Task: estimate the r2SCAN result for ScAl2InN4 (space group Pmmm) (remark: doubtful).
Answer: mh* (harmonic average over directions) 0.528 m_0

Measurements on CaSi (Cmcm) find a formation enthalpy of -99.21 kJ/mol (powder, 298 K, Knudsen effusion mass spectrometry and microbalance).
Task: estimate the PBE result for CrB-type CaSi.
Answer: formation energy from the elements -0.59 eV/atom